{"formula": "CuMoSe4", "sg": "P1", "case": "P1 order with 50% unlike pairs", "xc": "SevenNet-l3i5 (machine-learned potential)", "formation energy [eV per atom]": -0.19}
{"formula": "hexagonal AgHF₂", "sg": "P6₃/mmc", "case": "+2.4% biaxial strain in the (0001) plane, other dimensions held", "xc": "HSE", "CBM effective mass [m_e]": 0.61}
{"formula": "rhombohedral Bi₂SbGaS₆", "sg": "R3m", "xc": "r2SCAN+D3(BJ)-ATM", "formation energy [eV per atom]": -0.46}
{"formula": "monoclinic ordered CdAl₁.₅Ga₀.₅Te₄", "sg": "C2", "xc": "r²SCAN", "mean atomic volume [Å3/atom]": 33.0}
{"formula": "UMn2Ge2", "sg": "I4/mmm", "case": "+3.6% biaxial strain in the (001) plane, other dimensions held", "measured": "unstrained UMn2Ge2 (I4/mmm): saturation moment per atom 1.23 μB (single crystal, pulsed-field magnetisation along the easy c axis)", "xc": "r²SCAN", "net magnetic moment μ [μ_B/atom]": 2.13}
{"formula": "orthorhombic Sr₃C", "sg": "Cmme", "xc": "HSE", "mean atomic volume [Å3/atom]": 37.7}
{"formula": "Nb2WCo4Ag", "sg": "Pmmm", "xc": "r²SCAN", "density of states N(E) averaged over approximately EF ± 0.2 eV [states/eV per atom]": 0.858}
{"formula": "trigonal ordered PbHgSe₁.₅Te₀.₅", "sg": "P3m1", "xc": "GGA-PBEsol", "formation energy [eV per atom]": -0.31}
{"formula": "orthorhombic ordered Mg₀.₅Hg₀.₅Te", "sg": "Pmn2₁", "case": "-0.75% uniaxial strain along [010]", "xc": "PBEsol+D3", "CBM effective mass [m_e]": 0.08}
{"formula": "hexagonal Al₃ReZr₃Si₂", "sg": "P6̄2m", "case": "+1% uniaxial strain along [0001]", "xc": "LDA", "density of states N(E) averaged over approximately EF ± 0.2 eV [states/eV per atom]": 0.569}
{"formula": "tetragonal Fe₃MnTe₄", "sg": "P4̄2m", "xc": "LDA", "formation energy [eV per atom]": 0.13}
{"formula": "CdRuNi2C", "sg": "P4/mmm", "case": "+3% uniaxial strain along [100]", "xc": "GGA-PBEsol", "density of states N(E) averaged over approximately EF ± 0.2 eV [states/eV per atom]": 0.448, "total energy per atom referenced to zero strain [meV atom⁻¹]": 8.161, "σ (uniaxial, tension positive) [GPa]": 7.139}
{"formula": "Mg2Pd2Ga", "sg": "Immm", "xc": "TM", "remark": "doubtful: it includes the strain energy of another functional's geometry", "formation energy [eV per atom]": -0.54}
{"formula": "monoclinic V₃Ca₂O₈", "sg": "C2/m", "case": "-1.5% biaxial strain in the (001) plane", "xc": "HSE", "cell parameter a [Å]": 10.98, "b-axis length [Å]": 6.077, "unit-cell edge length c [Å]": 4.899, "crystallographic density Dx [g/cm^3]": 3.915, "mean nearest-neighbor separation [Å]": 1.907, "smallest first-neighbour distance of calcium [Å]": 2.266}
{"formula": "tetragonal MoV₂Ge₂", "sg": "P4/mbm", "case": "+2% biaxial strain in the (110) plane, other dimensions held", "xc": "vdW-DF3-opt1", "computed energy band gap [eV]": 0.00}
{"formula": "rhombohedral TcCaF₆", "sg": "R3̄", "xc": "GGA-PBEsol", "mean atomic volume [Å3/atom]": 18.0}